Calculated properties

1. AlSb (aluminium antimonide) in Cm, (010) surface, film thickness 8.0 Å: HISS (remark: doubtful) density of electronic states g(E) within roughly 0.2 eV on either side of the Fermi level 0.111 states/eV per atom
2. Cr<sub>3</sub>GaN in R-3m, Si substituting for Ga, substituted fraction x = 1/7: mBEEF density of electronic states g(E) within roughly 0.4 eV on either side of the Fermi level 0.850 states/eV per atom
3. (001) Ga<sub>2</sub>IrSc surface in P2<sub>1</sub>/m, film thickness 9.6 Å: HSE06 (remark: doubtful: it includes the strain energy of another functional's geometry) surface energy γ 1.22 J/m2
4. SrTiF<sub>6</sub> (strontium fluorotitanate) in Fm-3m: r2SCAN mean atomic volume 19.7 Å³/atom
5. GaPt<sub>2</sub>Y in P6<sub>3</sub>/mmc: SevenNet-l3i5 (machine-learned potential) K<sub>0</sub> 121 GPa
6. Ni3Sn2Sb in Cmcm, (100) surface, 5.9 Å film: LDA (remark: doubtful: it includes the strain energy of another functional's geometry) surface energy γ 1.45 J/m2
7. BaCu<sub>3</sub>H<sub>2</sub>O<sub>10</sub>V<sub>2</sub> in C2/m, neutral vanadium-on-Cu antisite defect (2-fold site), 36-atom supercell: r2SCAN (remark: not the ground state) calculated largest spacing between adjacent energy levels near the Fermi level 0.753 eV, calculated gap between the highest occupied and lowest unoccupied levels 0.000 eV
8. (100) Al<sub>4</sub>InPSb<sub>4</sub> surface in I-4, film thickness 14.4 Å: WC (remark: doubtful: it includes the strain energy of another functional's geometry) surface energy γ 0.94 J/m2
9. LuS<sub>4</sub>Te<sub>2</sub>Y<sub>3</sub> in C2: PBEsol (remark: doubtful: it relaxed to a cell whose proportions differ from the given one's by over 8%) modulus of rigidity (Hill average) 24.31 GPa, Hill Young's modulus E<sub>H</sub> 62.70 GPa, largest normal-mode wavenumber at the simulation cell's Brillouin-zone center 321.1 cm⁻¹, mixing enthalpy with respect to Immm Lu<sub>2</sub>S<sub>2</sub>Te and Immm Y<sub>2</sub>S<sub>2</sub>Te 1.064 meV atom⁻¹, Hill-averaged Poisson ratio 0.290, longitudinal sound speed in the polycrystalline material 4.144 km s⁻¹
10. (11-20) InMg<sub>2</sub>N surface in R-3m, film thickness 9.6 Å: optB88-vdW density of electronic states g(E) within roughly 0.2 eV on either side of the Fermi level 0.281 states/eV per atom
11. N<sub>2</sub>O<sub>6</sub>Zn in Pa-3, Si substituting for N, substituted fraction x = 1/8: r2SCAN substitutional energy -4.38 eV
12. CoMo<sub>5</sub>Ru<sub>8</sub> in Cm: optB88-vdW density of electronic states g(E) within roughly 0.4 eV on either side of the Fermi level 1.017 states/eV per atom
13. (110) PS<sub>3</sub>Tl surface in Immm, film thickness 15.4 Å: optB88-vdW calculated minimum direct energy gap 1.805 eV
14. HfRuSi in Pnma, (100) surface, 12.7 Å film: r2SCAN average nearest-neighbor distance 2.525 Å, film thickness t from the outermost nuclear positions 12.45 Å, min. internuclear distance 2.374 Å
15. CoCu<sub>4</sub>, thin (0001)-oriented layer, parent-cubic {111} orientation, with a thickness of about 10 Å: MS-B86bl work function 4.76 eV
16. (11-20) F<sub>6</sub>RhSr surface in R-3m, film thickness 10.8 Å: HSE06 E<sub>vac</sub> − E<sub>CBM</sub> 7.87 eV
17. Zr2Si in I4/mcm: r2SCAN a-axis lattice constant 6.628 Å, c 5.299 Å [experiment: a = 6.581, c = 5.372 Å (diffraction)]
18. (0001) Pd<sub>3</sub>Se<sub>2</sub> surface in R32, film thickness 7.8 Å: HSE06 work function 5.45 eV
19. AsCaPSrZn in Cmc2<sub>1</sub>, neutral P vacancy, 30-atom supercell: HSE06 calculated largest spacing between adjacent energy levels near the Fermi level 0.957 eV, calculated gap between the highest occupied and lowest unoccupied levels 0.000 eV
20. (11-20) Co<sub>2</sub>IrNi surface in P-6m2, film thickness 6.5 Å: r2SCAN average nearest-neighbor distance 2.424 Å, film thickness t from the outermost nuclear positions 5.175 Å, min. internuclear distance 2.346 Å
21. (001) Al<sub>8</sub>FeRh<sub>2</sub> surface in Immm, film thickness 10.7 Å: r2SCAN (remark: not the ground state; doubtful: the k-mesh, or the interpolation on it, may be too coarse) work function 4.60 eV
22. RuPdP in F-43m, (110) surface, 7.8 Å film: HSE06 (remark: doubtful: it includes the strain energy of another functional's geometry) surface energy γ 1.61 J/m2
23. Na3SbCo2O6 in C2/m: r²SCAN+rVV10 maximum spin magnetic moment on a single atom 2.640 Bohr magnetons [experiment: ordered moment 1.79 μB (for Co, 1.5 K, neutron powder diffraction)]
24. Nb6PtAg in Pm-3, Ni substituting for Pt, 1 in 4: r2SCAN density of electronic states g(E) within roughly 0.4 eV on either side of the Fermi level 1.020 states/eV per atom
25. Ba<sub>3</sub>Nb<sub>2</sub>O<sub>9</sub>Sr in P-3m1, Sn substituting for Nb, substituted fraction x = 1/4: PBEsol calculated largest spacing between adjacent energy levels near the Fermi level 2.935 eV, calculated gap between the highest occupied and lowest unoccupied levels 0.000 eV
26. Au<sub>4</sub>Cu<sub>3</sub>InSn<sub>4</sub> in C2/m: HSE06 (remark: doubtful: it includes the strain energy of another functional's geometry) ΔE<sub>f</sub> -0.07 eV per atom
27. Cd<sub>2</sub>Pb<sub>4</sub>SnTe<sub>7</sub> in Cm, neutral Cd-on-Pb antisite defect (site 2 of 4), 42-atom supercell: mBEEF calculated gap between the highest occupied and lowest unoccupied levels 0.132 eV
28. mcbirneyite (copper(II) orthovanadate), Si substituting for vanadium, substituted fraction x = 1/4: r²SCAN+rVV10 cell spin magnetic moment 5 Bohr magnetons, maximum spin magnetic moment on a single atom 0.695 Bohr magnetons
29. (110) Au<sub>3</sub>In<sub>3</sub>Sn<sub>2</sub> surface in Pmm2, film thickness 7.1 Å: PBEsol average nearest-neighbor distance 2.881 Å, film thickness t from the outermost nuclear positions 5.879 Å, min. internuclear distance 2.746 Å
30. GaNiPt in C2/m: MACE-MPA-0 (machine-learned potential) ΔE<sub>f</sub> -0.47 eV per atom
31. Sc4ZrNi5 in P4/mmm, (101) surface, 6.1 Å film: r2SCAN surface energy γ 1.89 J/m2
32. BaBi<sub>2</sub>Zn<sub>2</sub> in P-3m1, Li substituting for Zn, substituted fraction x = 1/12: r2SCAN density of electronic states g(E) within roughly 0.4 eV on either side of the Fermi level 0.222 states/eV per atom